ferroelectric LiTaO3 / hybrid DFT (HSE06) / formation enthalpy: -2.80 eV atom⁻¹ [expt.: formation enthalpy = -1416 kJ/mol, or -2.935 eV/atom (rhombohedral, powder, 298 K, oxide melt solution calorimetry with thermochemical cycle)]
RaH2 (Fm-3m) / a search for surface states (r2SCAN) / theoretical surface Eg with a semi-local functional: 1.87 eV
Co6Pt18BP3 (P4/mmm) / DFT (r2SCAN) / formation enthalpy: -0.24 eV atom⁻¹
LaSi (Cmcm), (010) surface / DFT (r2SCAN) (remark: on (010), nearest to La and Si) / Ea(NH3(g) dissociative adsorption, r2SCAN): 0.13 eV / r2SCAN NH3* dissociation barrier: 0.78 eV / energy of the NH3 dissociation transition state with the r2SCAN functional: 0.13 eV / NH3 dissociated-state energy with the fragments next to each other (r2SCAN meta-GGA): -1.29 eV
Mg3PN (Pnma) / DFT (r2SCAN) / volume: 14.4 Å3/atom
ScTaAl2 (I4/mmm) / DFT (r2SCAN) / volume: 17.5 Å3/atom
Sc2Zr3CoNi4Sn5 (C2), (10-1) surface / DFT (r2SCAN) / E_vac − EF: 3.83 eV
Na2Ni3Ge5 (Ibam), (121) surface, no spin / r2SCAN+rVV10 / surface formation energy: 0.93 J/m²
CsLiCa2Re2O10 (P21) / DFT (r2SCAN) / volume: 15.3 Å3/atom
Zn12Sn5Si7N24 (P1), (2-10) surface / DFT (r2SCAN) (remark: may be polar) / surface formation energy: 1.79 J/m²
KCa2Y2Os6Si6 (I4/mmm) / DFT (r2SCAN) / formation enthalpy: -0.62 eV atom⁻¹
TlSbO4 (P21/c) / DFT (r2SCAN) / magnetic moment: 0.00 μB per atom